When cubic ordered Hg0.75Cd0.25Te (P-43m, no. 215) is calculated with r2SCAN+rVV10, the magnetic moment is 0.0 μ_B/atom.
When the monoclinic fluorophenol (10-2) surface (P21, no. 4) is calculated with r2SCAN+rVV10, the ionization energy is 6.0 eV.
We ran DFT (r2SCAN) on cubic Ti3Ni4As4 (P-43m, no. 215) and found that its magnetic moment is 0.0 μ_B/atom.
When triclinic Lu4Zr3O12 (P-1, no. 2) is calculated with hybrid DFT (HSE06), the calculated energy gap is 5.8 eV.
We ran OFR2 on Fe3Al (Fm-3m) and found that its average volume per atom is 12 Å^3/atom.
When trigonal tellurium (P3121, no. 152) is calculated with DFT (r2SCAN), the average volume per atom is 36 Å^3/atom. In experiments on it, the volume is 33.94 Å³/atom (diffraction).
We ran DFT (r2SCAN) on the tetragonal SmCuP2 (114) surface (I4/mmm, no. 139) and found that its surface energy σ is 1.0 J/m2.
We ran the RPA on formation and cohesion (on r2SCAN's orbitals) on tetragonal ordered CdTe0.25Se0.5S0.25 (I-42m, no. 121) and found that its E_coh (RPA) is 2.40 eV/atom and its formation energy in the random phase approximation is -0.68 eV/atom.
We ran r2SCAN+rVV10 on orthorhombic AgSbS (Pnma, no. 62) and found that its O2 mass uptake (step 1) is 3.1 %.
We ran DFT (r2SCAN) on hexagonal Al3BC (P63/mmc, no. 194) and found that its average volume per atom is 12 Å^3/atom.
When orthorhombic CeRhGe (Pnma, no. 62) is calculated with DFT (r2SCAN), the magnetic moment is 0.0 μ_B/atom.
When the hexagonal Zr5HgPb3 (10-10) surface (P63/mcm, no. 193) is calculated with DFT (r2SCAN), the work function Φ is 4.2 eV.
When Pb2CrF7 (P21/c) is calculated with r2SCAN+U, the mass per unit volume is 6.96 g/cm^3 and the decomposition energy ΔEd (compound minus competing phases) is -6 meV/atom.
When monoclinic SbAs3Te6 (P21/m, no. 11) is calculated with r2SCAN+rVV10, the average volume per atom is 31 Å^3/atom.
When tetragonal Ca2ZrF8 (I-42m, no. 121) is calculated with hybrid DFT (HSE06), the calculated direct band gap is 8.90 eV.
When orthorhombic Nb3Co4B7 (Cmcm, no. 63) is calculated with r2SCAN+rVV10, the average volume per atom is 9 Å^3/atom. In experiments on it, the volume is 9.40 Å³/atom (diffraction).